Calculated properties

SG4 run on Cd2HgMgTe4 (#111), at a pressure of 2 GPa finished: softest optical mode frequency at q = 0 (negative if unstable) = 11.99 cm-1
HSE06 hybrid DFT run on K2LiAlH6 (Fm-3m), +0.8% biaxial strain in the (001) plane finished: computed band gap = 3.48 eV
r2SCAN meta-GGA run on Mo5Nb3 (#38) finished: ρ_calc = 9.590 g/cm^3, nearest-neighbor distance averaged over all atoms = 2.748 Å, unit-cell edge length a = 3.196 Å, unit cell dimension b = 12.81 Å, cell length c = 6.417 Å, ⟨d_NN⟩ (Nb site, 14-fold coordination) = 2.967 Å
GGA-PBEsol run on Al4As4BSb (#119) finished: softest optical mode frequency at q = 0 (negative if unstable) = 52.54 cm-1
r2SCAN meta-GGA run on AuSiSr (#194) finished: ρ_calc = 7.026 g/cm^3, nearest-neighbor distance averaged over all atoms = 2.775 Å, unit-cell edge length a = 4.265 Å, cell length c = 9.382 Å, ⟨d_NN⟩ (Sr site, 12-fold coordination) = 3.401 Å
LDA+U run on TiGeSi2O8 (Immm) (remark: doubtful: it includes the strain energy of another functional's geometry) finished: GeSiO4–TiSiO4 mixing energy (Cmmm endmembers as reference) = 23.68 meV per atom
SCAN+rVV10 run on La2O5Pd2 (#84) finished: atomic volume = 13.9 A^3/atom; vs observed: volume 14.05 Å³/atom (diffraction)
GGA-PBEsol run on As2BaCu2 (#129), +2.4% [001]/[100] shear strain (remark: without LO-TO splitting) finished: highest optical phonon frequency at Γ = 199 cm-1